Simulation summary

| formula | symmetry | theory | result | experiment |
|---|---|---|---|---|
| MnCuGa | P63/mmc | r²SCAN | density of states at the Fermi energy 0.28 per eV per atom | - |
| cubic Zr3Ni3Sb4 | I-43d | r²SCAN | Zr 4d PDOS per atom integrated over occupied states 3.1; occupied Zr 4d band centre relative to the VBM -2.39 eV; Ni 3d PDOS per atom integrated over occupied states 8.9; occupied Ni 3d band centre relative to the VBM -2.12 eV; Sb 5s PDOS per atom integrated over occupied states 1.6; occupied Sb 5s band centre relative to the VBM -9.87 eV | - |
| maricite NaMnPO4 | Pnma | HSE | theoretical band gap 4.96 eV | band gap = 5.18 eV (powder, UV-vis absorption) |
| tetragonal Rb2Na4Be2O5 | P42/mnm | r²SCAN | modulus of the beryllium nuclear quadrupole coupling e²Qq/h 1.58 MHz; highest Be NQR frequency 0.802 MHz | - |
| rhombohedral Sr3Mg2Zn7 | R-3m | r²SCAN | shear modulus 22.7 GPa; elastic modulus 58.3 GPa; Poisson's ratio (μ) 0.28; density 4.90 g/cm³; bulk modulus 44.4 GPa; Ranganathan–Ostoja-Starzewski anisotropy index 0.21 | - |
| tetragonal Y2TiTaSi2 | P-4m2 | r²SCAN | Y 4d PDOS per atom integrated over occupied states 2.1; centroid of the occupied Y 4d PDOS (E_F = 0) -1.81 eV; Ti 3d PDOS per atom integrated over occupied states 2.9; centroid of the occupied Ti 3d PDOS (E_F = 0) -1.30 eV; Ta 5d PDOS per atom integrated over occupied states 4.1; centroid of the occupied Ta 5d PDOS (E_F = 0) -1.69 eV | - |
| tetragonal NiRh4Zn2Ge | P4/mmm | r²SCAN | reflectivity for light of wavelength 450 nm 55 %; reflectivity for light of wavelength 550 nm 58 %; reflectivity for light of wavelength 633 nm 59 %; reflectivity for light of wavelength 650 nm 59 % | - |
| monoclinic Zr2RhGa2 | C2/m | r²SCAN | E_f -0.77 eV atom⁻¹ | - |